First-principles data

Measurements on KBr (Fm-3m) find a = 6.59 Å (298 K).
Q: What does r2SCAN+rVV10 give for rock-salt KBr in Fm-3m?
A: The lattice constant a is 6.540 Å.

In experiments on BaO2 (I4/mmm), a = 3.811, c = 6.822 Å (diffraction).
Task: estimate the r²SCAN result for tetragonal BaO2 in I4/mmm.
Answer: lattice constant a 3.810 Å and lattice constant c 6.858 Å

When TmAs (Fm-3m) is measured, a = 5.719 Å (NaCl structure).
Q: What does optB88-vdW give for rock-salt TmAs in Fm-3m?
A: The lattice constant a is 5.725 Å.

When YbAl2 (Fd-3m) is measured, a = 7.884 Å (powder XRD).
Task: estimate the r2SCAN+D4 result for YbAl2 in Fd-3m.
Answer: lattice constant a 7.797 Å

As measured, WSi2 (I4/mmm) has a = 3.21 Å (MoSi2 type).
Task: estimate the GGA-PBEsol result for tetragonal WSi$_{2}$.
Answer: lattice constant a 3.203 Å and lattice constant c 7.815 Å

In experiments on SiP (Cmc21), a = 3.526, b = 20.563, c = 13.666 Å (single crystal, 293 K, single-crystal X-ray diffraction, on the paper's own axes).
Q: What does GGA-PBE give for orthorhombic SiP?
A: The lattice constant a is 3.533 Å, the lattice constant b is 20.571 Å and the lattice constant c is 15.636 Å.

When BiTaO4 (Pnna) is measured, a = 5.638, b = 11.773, c = 4.961 Å (diffraction, on the paper's own axes).
Q: What does HSE give for α-BiTaO$_{4}$?
A: The lattice constant a is 5.661 Å, the lattice constant b is 11.801 Å and the lattice constant c is 4.985 Å.

In experiments on HoAu2 (I4/mmm), a = 3.677, c = 8.94 Å (diffraction).
Q: What does revPBE give for tetragonal HoAu$_{2}$ in I4/mmm?
A: The lattice constant a is 3.761 Å and the lattice constant c is 9.091 Å.

Experiment gives Na2O (Fm-3m) a = 5.55 Å (295 K).
Q: What does r2SCAN0 give for antifluorite Na$_{2}$O?
A: The lattice constant a is 5.455 Å.

As measured, Ca3Al2Si3O12 (Ia-3d) has a = 11.85 Å (garnet, synthetic, anhydrous).
Q: What does rev-vdW-DF2 give for cubic Ca$_{3}$Al$_{2}$Si$_{3}$O$_{12}$ in Ia-3d?
A: The lattice constant a is 11.886 Å.

As measured, ZnSnP2 (I-42d) has a = 5.651 Å.
Task: estimate the PBE0 result for chalcopyrite ZnSnP$_{2}$ in I-42d.
Answer: lattice constant a 5.663 Å and lattice constant c 11.328 Å

In the lab, Ta5Si3 (I4/mcm) shows a = 6.516 Å (T2, tetragonal).
Task: estimate the MS2 result for α-Ta$_{5}$Si$_{3}$.
Answer: lattice constant a 6.493 Å and lattice constant c 11.822 Å

Experiment gives Fe3P (I-4) a = 9.108, c = 4.455 Å (body-centred tetragonal, X-ray diffraction).
Task: estimate the PBE0 result for schreibersite (Fe$_{3}$P).
Answer: lattice constant a 9.202 Å and lattice constant c 4.767 Å

Measurements on La3S4 (I-43d) find a = 8.73 Å.
Task: estimate the r2SCAN+rVV10 result for Th3P4-type La$_{3}$S$_{4}$.
Answer: lattice constant a 8.719 Å

In experiments on In6S7 (P21/m), a = 9.09, b = 3.887 Å (crystal structure determination, on the paper's own axes).
Q: What does r2SCAN+D4 give for monoclinic In$_{6}$S$_{7}$ in P2$_{1}$/m?
A: The lattice constant a is 9.122 Å, the lattice constant b is 3.891 Å, the lattice constant c is 17.254 Å and the cell angle β is 101.86 degrees.

When Cu2Sb (P4/nmm) is measured, a = 4, c = 6.092 Å (tetragonal).
Q: What does optB86b-vdW give for cuprostibite (Cu$_{2}$Sb)?
A: The lattice constant a is 3.998 Å and the lattice constant c is 6.127 Å.

Experimentally, Cs2AgBiBr6 (Fm-3m) has a = 11.271 Å (double perovskite).
Task: estimate the HSE result for cubic Cs$_{2}$AgBiBr$_{6}$ in Fm-3m.
Answer: lattice constant a 11.413 Å

Experimentally, FeTe2 (Pnnm) has a = 5.29, b = 6.27, c = 3.86 Å (on the paper's own axes).
Q: What does r2SCAN+rVV10 give for frohbergite (FeTe$_{2}$)?
A: The lattice constant a is 5.223 Å, the lattice constant b is 6.219 Å and the lattice constant c is 3.861 Å.

When Lu5Si3 (P63/mcm) is measured, a = 8.2, c = 6.142 Å (diffraction).
Task: estimate the BLYP result for hexagonal Lu$_{5}$Si$_{3}$ in P6$_{3}$/mcm.
Answer: lattice constant a 8.288 Å and lattice constant c 6.278 Å

As measured, USi3 (Pm-3m) has a = 4.035 Å (Cu3Au type).
Task: estimate the r2SCAN0 result for USi3 in Pm-3m.
Answer: lattice constant a 4.046 Å

As measured, BiSBr (Pnma) has a = 8.155, b = 4.064, c = 9.86 Å (powder X-ray diffraction, on the paper's own axes).
Q: What does GGA-PBE give for demicheleite-(Br) (BiSBr) in Pnma (remark: it relaxed far from the starting structure)?
A: The lattice constant a is 8.179 Å and the lattice constant c is 11.565 Å.

Experimentally, Ca4GdO(BO3)3 (Cm) has a = 8.105, b = 16.032, c = 3.56 Å (295 K, powder XRD, on the paper's own axes).
Q: What does BEEF-vdW give for monoclinic Ca$_{4}$GdO(BO$_{3}$)$_{3}$ in Cm?
A: The lattice constant a is 8.170 Å, the lattice constant b is 16.235 Å, the lattice constant c is 3.596 Å and the cell angle β is 101.27 degrees.

When MoO3 (Pnma) is measured, a = 13.867, b = 3.695, c = 3.957 Å (orthorhombic alpha-MoO3, powder, the setting, XRD Rietveld refinement, on the paper's own axes).
Q: What does rVV10 give for alpha-MoO$_{3}$?
A: The lattice constant a is 14.105 Å, the lattice constant b is 3.722 Å and the lattice constant c is 3.940 Å.

Experimentally, CoAs3 (Im-3) has a = 8.208 Å (skutterudite, 298 K).
Q: What does vdW-DF3-opt2 give for skutterudite CoAs$_{3}$ in Im-3?
A: The lattice constant a is 8.224 Å.